DFT results

Calculations on δ-uranium trioxide with r²SCAN+U yield a volume of 17.8 Å³ per atom. Measurements on it find a volume of 17.82 Å³/atom (diffraction).
Calculations on NaCu₃Ru₄O₁₂ (Im-3) with GGA-PBE yield a net magnetic moment of 0.00 μB per atom.
With GGA-PBE, we obtain for cristobalite-type BPO4 (I-4) a shear modulus of 61 GPa and a Young's modulus of 136 GPa.
With HSE, we obtain for potassium pyrosulfate (K₂S₂O₇) (Cm) a calculated least direct gap of 7.30 eV.
Calculations on RbNa₂Bi (Fm-3m) with r²SCAN yield a density of 4.41 g/cm³, an energy above competing phases of -2 meV/atom and a cohesive energy of 1.80 eV/atom.
With r²SCAN, we obtain for W₃Re (Pm-3n) a ratio of the density of states at the Fermi level to its mean on the fuller side of 1.07 and a mean density of states on the fuller side of 0.76 per eV per atom.
With HSE, we obtain for MgCd₂ZnPo₄ (I-42m) a calculated band gap of 0.67 eV.
With r²SCAN, we obtain for cupric oxide (CuO) (Cccm) a density of 6.77 g/cm³ and a cohesive energy of 4.04 eV/atom. As measured, CuO (C2/c) has a cohesive energy of 744.8 kJ/mol (standard enthalpy of atomisation at 298 K). As measured, CuO (monoclinic, C2/c) has a density of 6.45 g/cm³ (293 K).
Calculations on Si₄As₂O₁₁ (P3m1) with r²SCAN+rVV10 yield a volume of 15.7 Å³ per atom.
With GGA-PBE, we obtain for Ca₂La₂S₅ (C2/m) a formation energy of -2.10 eV per atom.
Calculations on PbVO3Cl (Pnma) with r²SCAN+rVV10 yield a formation energy of -2.14 eV per atom.
With r²SCAN, of the electrons alone, we obtain for YCuTe2 (P3m1) a refractive index of 3.255 and a birefringence of 0.034.